At the vdW-DF level, InScB2N4 [P3m1, #156] shows a hole mass (harmonic mean over directions) of 0.646 m_e.
According to r2SCAN+rVV10, LaZrN2 [P4/mmm, #123] has a volume of 15.1 Å³/atom.
At the r2SCAN+D3(BJ) level, C2H6N10S2 [P-1, #2] ((001)-plane biaxial strain: +1%, cell clamped out of plane) shows an energy relative to the unstrained cell of 0.383 meV/atom and a mean in-plane stress, positive in tension of 0.587 GPa.
At the rev-vdW-DF2 level, As2Se5 [C2/m] shows a formation energy of -0.03 eV/atom.
At the LDA level, HgTa2O6 [P42/mnm, #136] (remark: doubtful: it includes the strain energy of another functional's geometry) shows a formation energy of -2.59 eV/atom.
At the rMS-RPBEl level, Sr2NiCuAs2 [P-6m2, #187] shows a density of states within about 0.2 eV of the Fermi level of 0.422 states/eV per atom.
At the r²SCAN level, CoPt2Ni9 [P-3m1] (-0.5% biaxial strain in the (0001) plane) shows a volume of 11.5 Å³/atom.
At the PBEsol level, UAsSe [I4/mmm, #139] shows a volume of 20.8 Å³/atom. In experiments on UAsSe (P4/nmm), the volume is 22.11 Å³/atom (diffraction).
At the TPSSh level, tetragonal SZO shows a theoretical smallest direct gap of 4.762 eV.
According to r²SCAN, CsScS2 [P63/mmc] (on the lattice of CsTmS2) has an elastic constant C33 of 77.54 GPa, an elastic constant C44 of 20.84 GPa, a Poisson's ratio (Hill average) of 0.214, a longitudinal speed of sound in a polycrystal of 4.291 km/s, a transverse speed of sound in a polycrystal of 2.588 km/s and an elastic Debye temperature of 279.0 K.
According to HSE06, CrP [I41md] (on the lattice of VP) has a net magnetic moment of 0.78 μB/atom.
At the TM level, Pt4NiGa [Cmmm, #65] (non-spin-polarized) shows a density of states within about 0.4 eV of the Fermi level of 0.870 states/eV per atom.
According to r²SCAN, lanthanum chromate(V) [I41/a, #88] has a formation energy of -2.80 eV/atom.
According to HSE06, In4Al2N3As3 [P3m1, #156] (at the lattice parameters of In4Ga2N3As3) has a density of states within about 0.4 eV of the Fermi level of 0.080 states/eV per atom.
According to TM, Sc4C [Cmce, #64] (at the lattice parameters of Sc4O) has a density of states within about 0.2 eV of the Fermi level of 1.504 states/eV per atom.
At the LDA level, TlTe2 [C2/m] (remark: doubtful: it includes the strain energy of another functional's geometry) shows a formation energy of -0.05 eV/atom.